With rev-vdW-DF2, we obtain for orthorhombic tin(II) selenide (space group Pnma) a unit-cell edge length a of 11.72 angstrom, a cell parameter along the b axis of 4.205 angstrom, a c lattice constant of 4.443 angstrom, a crystal density of 5.995 g/cm3, an average distance from each atom to its closest neighbor of 2.775 angstrom and a shortest center-to-vertex distance in the Se coordination polyhedron of 2.775 angstrom. Experimentally, it has a = 11.507, b = 4.155, c = 4.447 Å (orthorhombic GeSe-type, Pnma setting, powder diffraction, on the paper's own axes) and a density of 6.18 g/cm³ (theoretical (fully dense) density). Calculations on Sn3Hg3Ni4 (space group P2/m) ((001) in-plane biaxial strain of +1.5%) with PBE yield a unit-cell edge length a of 5.458 angstrom, a cell parameter along the b axis of 4.516 angstrom, a c lattice constant of 7.596 angstrom, a crystal density of 10.58 g/cm3, an average distance from each atom to its closest neighbor of 2.684 angstrom and a shortest center-to-vertex distance in the Ni coordination polyhedron of 2.661 angstrom. Calculations on VNbSiGe (space group Pmm2) (10 GPa) with PBEsol yield a unit-cell edge length a of 3.078 angstrom, a cell parameter along the b axis of 7.904 angstrom, a c lattice constant of 4.634 angstrom, a crystal density of 7.205 g/cm3 and an average distance from each atom to its closest neighbor of 2.544 angstrom. Calculations on GaInAs2 (space group Cm) with PBE yield a unit-cell edge length a of 21.97 angstrom, a cell parameter along the b axis of 4.224 angstrom, a c lattice constant of 7.317 angstrom, a crystal density of 5.204 g/cm3, an average distance from each atom to its closest neighbor of 2.537 angstrom and a β angle of the conventional unit cell of 109.5 degrees. Calculations on Cd2SSe (space group P3m1) (0.5 GPa) with PBEsol yield a unit-cell edge length a of 4.203 angstrom, a c lattice constant of 6.864 angstrom, a crystal density of 5.310 g/cm3, an average distance from each atom to its closest neighbor of 2.547 angstrom, a shortest center-to-vertex distance in the Se coordination polyhedron of 2.606 angstrom and a maximum first-shell Se–neighbour separation r_max of 2.635 angstrom. Calculations on orthorhombic calcium dibromide with PBE+D3(BJ) yield a unit-cell edge length a of 6.481 angstrom, a cell parameter along the b axis of 6.890 angstrom, a c lattice constant of 4.302 angstrom, a crystal density of 3.455 g/cm3, an average distance from each atom to its closest neighbor of 2.883 angstrom and a shortest interatomic distance involving Ca of 2.883 angstrom. Experimentally, it has a = 6.584, b = 6.871, c = 4.342 Å (diffraction, on the paper's own axes) and a density of 3.35 g/cm³ (298 K). Calculations on HgZn7SeTe7 (space group Pm) (+2% uniaxial strain along [001]) with r2SCAN yield a unit-cell edge length a of 7.446 angstrom, a cell parameter along the b axis of 4.294 angstrom, a c lattice constant of 14.49 angstrom, a crystal density of 5.846 g/cm3, an average distance from each atom to its closest neighbor of 2.628 angstrom and a shortest center-to-vertex distance in the Te coordination polyhedron of 2.628 angstrom. Calculations on BiMgK (space group P4/nmm) with r2SCAN yield a unit-cell edge length a of 4.900 angstrom, a c lattice constant of 8.409 angstrom, a crystal density of 4.480 g/cm3 and an average distance from each atom to its closest neighbor of 3.220 angstrom. Experiment gives it a = 4.881, c = 8.382 Å. Calculations on AuNaC2N2 (space group R-3) ((0001) in-plane biaxial strain of +0.5%) with r2SCAN yield a unit-cell edge length a of 6.508 angstrom, a c lattice constant of 25.50 angstrom, a crystal density of 4.345 g/cm3, an average distance from each atom to its closest neighbor of 1.525 angstrom, a shortest center-to-vertex distance in the C coordination polyhedron of 1.168 angstrom and a maximum first-shell C–neighbour separation r_max of 1.168 angstrom. With r2SCAN, we obtain for Co3Zn2O8 (space group P63mc) (-1% biaxial strain in the (0001) plane) a unit-cell edge length a of 5.589 angstrom, a c lattice constant of 9.330 angstrom, a crystal density of 5.731 g/cm3, an average distance from each atom to its closest neighbor of 1.865 angstrom, a shortest center-to-vertex distance in the Co coordination polyhedron of 1.812 angstrom and a maximum first-shell Co–neighbour separation r_max of 1.917 angstrom. With PBEsol, we obtain for B4N3P (space group Cm) (-1.5% biaxial strain in the (001) plane) a unit-cell edge length a of 10.06 angstrom, a cell parameter along the b axis of 2.664 angstrom, a c lattice constant of 4.757 angstrom, a crystal density of 3.394 g/cm3, an average distance from each atom to its closest neighbor of 1.611 angstrom and a shortest center-to-vertex distance in the P coordination polyhedron of 1.791 angstrom. Calculations on Sn4Ag2HfCa (space group P4/mmm) with PBEsol yield a unit-cell edge length a of 4.524 angstrom, a c lattice constant of 8.555 angstrom, a crystal density of 8.622 g/cm3 and an average distance from each atom to its closest neighbor of 3.078 angstrom. Calculations on E-phase NiTiSi ((001) in-plane biaxial strain of -1%) with PBEsol yield a unit-cell edge length a of 6.030 angstrom, a cell parameter along the b axis of 3.590 angstrom, a c lattice constant of 7.000 angstrom, a crystal density of 5.902 g/cm3, an average distance from each atom to its closest neighbor of 2.364 angstrom and a shortest center-to-vertex distance in the Ni coordination polyhedron of 2.276 angstrom. In the lab, NiTiSi (Pnma) shows a = 6.148, b = 3.67, c = 7.017 Å (diffraction, on the paper's own axes). Calculations on Sr3MnO4F (space group Cc) with PBE+U yield a unit-cell edge length a of 13.52 angstrom, a cell parameter along the b axis of 6.889 angstrom, a c lattice constant of 6.839 angstrom and a β angle of the conventional unit cell of 119.6 degrees. With PBE+U, we obtain for LiNi5F12 (space group Cmmm) a unit-cell edge length a of 6.523 angstrom, a cell parameter along the b axis of 6.650 angstrom and a c lattice constant of 9.248 angstrom. With PBE, we obtain for GeSi4 (space group C2/m) a unit-cell edge length a of 12.94 angstrom, a cell parameter along the b axis of 3.907 angstrom, a c lattice constant of 9.551 angstrom, a crystal density of 2.924 g/cm3, an average distance from each atom to its closest neighbor of 2.376 angstrom and a β angle of the conventional unit cell of 119.5 degrees.